Computed values

formula  space group  case  measured  theory  remark  result
CaB2GeO6  R-3, no. 148  -  -  HSE  -  volume 10 Å³ per atom
Ba2SrBr6  P-62m, no. 189  -  -  vdW-DF3-opt2  -  volume 32 Å³ per atom
Ni4Ag3In3  P2/m, no. 10  -  -  GGA-PBEsol  -  energy of formation 0.0 eV per atom
NbMoGa6  P4/mmm, no. 123  -  -  GGA-PBEsol  -  lowest optical phonon at the zone centre (negative if imaginary) 88.09 cm⁻¹
In4Ga2P5As  P3m1, no. 156  -  -  PET-MAD-S 1.6 (machine-learned potential)  -  elastic constant C44 30.83 GPa; Poisson's ratio (Hill average) 0.280; Vickers hardness (empirical estimate) 5.137 GPa; longitudinal speed of sound in a polycrystal 4.859 km/s; transverse speed of sound in a polycrystal 2.687 km/s; elastic Debye temperature 307.6 K
Co3Pt2  P-3m1, no. 164  -0.75% isotropic strain within the (0001) plane  -  MACE-MPA-0 (machine-learned potential)  -  energy relative to the unstrained cell 2.114 meV/atom; mean in-plane stress, positive in tension -3.489 GPa
Cd2Hg3S2Se3  Cm  -2.4% biaxial strain in the (100) plane  -  r²SCAN  -  longest distance from S to its first shell of neighbours 2.587 Å; strain normal to the (100) plane 2.796 %
Ni2AgCu5  Pmm2  -3% uniaxial strain along [100]  -  HISS  -  calculated band gap 0.0 eV
Ru4AuGa5  P4/mmm, no. 123  -  -  r²SCAN  -  energy of formation -0.3 eV per atom
YOs2  Fd-3m, no. 227  -  -  r²SCAN  -  volume 18 Å³ per atom
Mg3Y3PtCuAl  P-6, no. 174  -  -  BEEF-vdW  -  reflectance at 589 nm 66.45 %; refractive index at 589 nm 2.042; extinction coefficient at 589 nm 3.886; refractive index at 193 nm 0.810; extinction coefficient at 193 nm 1.850
La2Fe17  R-3m, no. 166  -  -  GGA-PBEsol  -  energy of formation 0.1 eV per atom
LaIrInGa4  P4/mmm, no. 123  -  -  SevenNet-l3i5 (machine-learned potential)  -  lowest optical phonon at the zone centre (negative if imaginary) 32.70 cm⁻¹
K3In2Br5  I4/mmm  -3.6% biaxial strain in the (100) plane, other dimensions held  -  GW (G0W0@r2SCAN)  -  calculated band gap 2.5 eV
CrCu4  I4/m  on the lattice of CrIr4  -  PBEsol+DMFT  -  largest lasting moment of a d shell in the paramagnet 4.219 μB; largest instantaneous moment of a d shell 4.318 μB
Sc2GeO5  C2/c, no. 15  -1% uniaxial strain parallel to [010]  unstrained Sc2GeO5 (C2/c): volume 12.69 Å³/atom (diffraction)  SG4  -  volume 13 Å³ per atom
NaZnCdInS4  P1, no. 1  P1 atomic arrangement with 60% mixed pairs  -  MACE-MPA-0 (machine-learned potential)  doubtful: this method may have relaxed the cell to another structure than the given one  energy relative to the Cm order 4.958 meV/atom
LaMnAl6  P4/mmm, no. 123  ↑↓↑↓ spin stacking of (001) planes  -  PBEsol+SOC  -  density of states within about 0.4 eV of the Fermi level 0.510 states/eV per atom; largest spin moment on one atom 2.484 μB; largest orbital moment on one atom, in size 0.023 μB
Co2Pt  Cm, no. 8  -  -  BEEF-vdW  -  density of states within about 0.2 eV of the Fermi level 0.925 states/eV per atom; spin polarisation near the Fermi level -70.03 %; largest spin moment on one atom 1.872 μB
cubic SrSi2  -  -  volume 23.04 Å³/atom (diffraction)  r²SCAN  -  volume 23 Å³ per atom
AgCN  R3m, no. 160  +1% isotropic strain within the (11-20) plane  -  HSE06+D3  -  calculated band gap 4.8 eV
Mn5FePt2Ni8  P-1, no. 2  (001)-plane biaxial strain: -3%, cell clamped out of plane  -  GGA-PBEsol  doubtful  net moment 0.8 μB per atom
EuCuSF  P4/nmm, no. 129  -  -  DFT-LDA  -  net moment 1.8 μB per atom
Ti3AsO2  P-3m1, no. 164  keeping the Ti3PO2 lattice  -  GGA-PBEsol  -  density of states within about 0.2 eV of the Fermi level 0.757 states/eV per atom
Ni7Co  R-3m, no. 166  -  -  HSE  -  net moment 0.9 μB per atom
Ti3Co2PtSi3  Cm  +2% uniaxial strain along [001]  -  r²SCAN  -  longest distance from Pt to its first shell of neighbours 3.026 Å; mean transverse strain -0.483 %
GaAl4P4As  I-4  -  -  DD-r2SCANH  -  calculated band gap 2.4 eV
Zn3Ga3Si2TaO14  P321, no. 150  keeping the Zn3Al3Si2TaO14 lattice  -  r²SCAN  doubtful  hole mass (harmonic mean over directions) 7.181 m_e
CoTe  P4/nmm, no. 129  -  -  r2SCAN+rVV10  -  volume 21 Å³ per atom
Ni3Sn  Pm-3m, no. 221  keeping the Ni3Fe lattice  -  r²SCAN  -  elastic constant C44 191.7 GPa; largest spin moment on one atom 0.000 μB; Poisson's ratio (Hill average) 0.324; longitudinal speed of sound in a polycrystal 7.001 km/s; transverse speed of sound in a polycrystal 3.570 km/s; elastic Debye temperature 538.1 K
LaInZnTe3  Cmcm, no. 63  -  -  BEEF-vdW  -  mean electron mass 0.46 electron masses
O1-NiO2  P-3m1  -  -  optB86b-vdW  doubtful: it relaxed to a cell whose proportions differ from the given one's by over 8%  calculated band gap 0.7 eV